Crystal	Space group	System	Method	Remark	net spin moment [μB per atom]	experiment
half-Heusler MnNiSb	F4̄3m	-	GGA-PBEsol	-	1.3	saturation moment per atom 1.31 μB (cubic)
Co	Fm-3m	spins ferromagnetic	GGA-PBE	-	1.6	Co (fcc, Fm-3m): saturation moment per atom 1.75 μB (0 K)
VMnAs	P4/nmm	(100) plane strained biaxially by +2.25%	GGA-PBEsol	doubtful: the cells may differ in a second way, such as a distortion that only some of them made, so their differences needn't come from the stated change	0.7	-
CrN	Fm3̄m	using the NbN cell parameters	LAK	-	1.5	-
NiFe	Pm-3m	at 7.5 GPa	revPBE	-	1.7	Fe0.5Ni0.5 (alloy, Fm-3m) at ambient pressure: saturation moment per atom 1.65 μB (magnetisation)
cubic perovskite CaRuO₃	-	using the SrRuO₃ cell parameters	PBE+rVV10L	-	0.4	-
HfFeNO	R3m	-	GGA-PBE	-	0.8	-
Fe₂CoPd	P4/mmm	-	LDA	-	1.8	-
DyNbS4	I-4m2	-	GGA-PBEsol	-	0.8	-
Mn4N	Pm-3m	-	GGA-PBE	doubtful	0.3	saturation moment per atom 0.234 μB (4.2 K, ferromagnetic component, neutron diffraction)
CoNiSi₂	Pmm2	-	WC	-	0.1	-
MnTe	I4̄m2	under 6 GPa pressure	GGA-PBEsol	-	0.0	-